Formula	Space group	Case	Functional	Remark	Result	lab value
chalcopyrite AgGaS$_{2}$	-	(001) in-plane biaxial strain of +2%	HSE06@PBE	-	calculated minimum direct energy gap 2.013 eV	unstrained AgGaS2 (I-42d): band gap = 2.67 eV (powder, UV-visible diffuse reflectance)
Al$_{2}$NbO$_{12}$Pb$_{4}$Ta	I4/mmm	-	LDA	doubtful	average electron effective mass 0.41 m_0	-
Cr$_{2}$O$_{9}$Sr$_{3}$Ti	P-3m1	-	PBE+U	-	cell volume per atom 12.4 Å³ per atom	-
Sc$_{2}$SiZn	P4/mmm	pressurized to 6 GPa	AM05	-	average DOS within approximately ±0.2 eV of the Fermi level 0.618 states/eV per atom; mean Fermi velocity ⟨v$_{F}$⟩ 2.943 10⁵ m/s	-
AlB$_{2}$N$_{3}$	Cmc2$_{1}$	applied [010]–[001] shear of +3.6%	HSE06+D3(BJ)	-	calculated band gap 5.50 eV	-
Co$_{3}$Fe$_{2}$Ni$_{2}$Pt	Pmmm	(001) in-plane biaxial strain of -3%	EAM (force field)	-	ΔE vs. the undeformed cell 9.734 meV/atom; ⟨σ$_{∥}$⟩ (tension positive) -5.147 GPa	-
FeCoB2	Pmn21	-0.75% biaxial strain in the (010) plane	MACE-MPA-0 (machine-learned potential)	-	cell volume per atom 7.7 Å³ per atom	-
HgS$_{2}$Zn	Cm	(010) in-plane biaxial strain of -0.75%	r²SCAN	-	lattice constant a 14.66 Å; b lattice parameter 3.998 Å; c 9.550 Å; theoretical density 6.094 g cm⁻³; average nearest-neighbor distance ⟨d$_{NN}$⟩ 2.403 Å; minimum first-shell coordination distance d$_{min}$ of S 2.336 Å	-